Simulation summary

## ordered Sn0.2Si0.3Ge0.5 [Imm2]
DFT (PBEsol) results
computed band gap: 0.00 eV

## BaCd2S3 [Cmmm], at a pressure of 2 GPa
r2SCAN meta-GGA results
computed band gap: 0.00 eV

## ordered Sn0.5Ge0.1Si0.4 [R3m], (11-20) biaxial strain, ε = -1%
DFT (PBEsol) results
computed band gap: 0.00 eV

## InGa2As3 [P6_3mc]
HSE06+D3(BJ) results
computed band gap: 0.39 eV

## BaZn2F6 [P-3m1]
HSE06@PBE results
computed band gap: 6.06 eV

## InSe (indium(II) selenide) [Pnnm], relaxed from the Pnnm structure
WC results
remark: doubtful
computed band gap: 0.33 eV
observed: InSe (layered bulk crystal, polytype not specified, R3m): band gap = 1.35 eV (optical transmission)

## ordered LiCl0.75Br0.25 [C2/m]
PBEsol+D3(BJ) results
computed band gap: 5.47 eV

## Li2BaSrBr6 [P4/mmm]
DFT (PBE) results
computed band gap: 3.36 eV

## ordered In0.5Ga0.5O, freestanding sheet
HSE06@PBE results
computed band gap: 1.40 eV

## SrPbO3 (strontium metaplumbate) [Pm-3m]
r2SCAN meta-GGA results
computed band gap: 0.00 eV
observed: SrPbO3 (Pnma): band gap = 1.76 eV (optical)

## InAlB2N4 [P3m1], using the GaAlB2N4 cell parameters
DFT-LDA results
computed band gap: 0.28 eV

## BaCaTi2O6 [P4/mmm], +2% uniaxial strain along [001]
r2SCANh results
computed band gap: 3.01 eV

## KLaHf2O6 [Fm-3m]
HSEsol results
computed band gap: 4.55 eV

## ordered Ge0.75Si0.25O2 [Cmmm], (100) biaxial strain, ε = +1%
AM05 results
computed band gap: 1.38 eV

## Ga5AlAs6 [P3m1]
PBE0@PBE results
computed band gap: 1.99 eV

## ordered MoS1.5Se0.5 [P2_1/m], (001) biaxial strain, ε = -1.2%
rev-vdW-DF2 results
computed band gap: 0.82 eV
observed: MoS1.5Se0.5 (alloy, P63/mmc): optical gap = 1.79 eV (1 layer, photoluminescence)

## alpha-gallium mononitride
GW (G0W0 from LDA) results
computed band gap: 3.45 eV
observed: band gap = 3.4 eV (wurtzite, optical)

## ordered SnS0.5Se0.5, freestanding sheet
HSE06@PBE results
computed band gap: 1.29 eV

## TiMoS4 [P-6m2], shear strain of +0.75% between the [11-20] and [1-100] directions
r2SCAN+D3(BJ) results
computed band gap: 0.00 eV

## Al2CS [R3m], -0.5% uniaxial strain along [1-100]
HSE06@PBE results
computed band gap: 1.76 eV

## K2SbNbO6 [Pm], +1.5% shear strain between [100] and [010]
PBE0@PBE results
computed band gap: 3.22 eV

## NiZnGa2 [P-3m1], at 4 GPa
AM05 results
computed band gap: 0.00 eV

## BiSbTe3 [R3m]
r2SCAN+rVV10 results
computed band gap: 0.48 eV

## LaYAl2O6 [I-42m], under uniaxial strain of -3.6% in the [100] direction
HSE06@PBE results
computed band gap: 5.18 eV

## CaGaAlTe4 [I222]
DFT-LDA results
remark: doubtful
computed band gap: 0.52 eV

## ordered Mg0.75Hg0.25O [Cmmm], (100) biaxial strain, ε = -2.25%
AM05 results
computed band gap: 0.87 eV

## Na3As (trisodium arsenide) [Fm-3m], under uniaxial strain of -1.5% in the [110] direction
GW (G0W0 from PBE) results
computed band gap: 0.73 eV

## InVC2 [P6_3mc]
GW (G0W0 from PBE) results
computed band gap: 0.87 eV

## BeMg3S3Se [R3m]
RPBE results
computed band gap: 2.58 eV

## CoNi2Cu [P2/m], -2.4% uniaxial strain along [010], other dimensions held
DFT (PBE) results
computed band gap: 0.00 eV

## Li2SbPO6 [R-3]
r2SCAN+rVV10 results
computed band gap: 3.12 eV

## zinc-blende InP [F-43m], -0.75% uniaxial strain along [110]
HSE06@PBE results
computed band gap: 1.23 eV
observed: unstrained InP (cubic (-43m), F-43m): band gap = 1.35 eV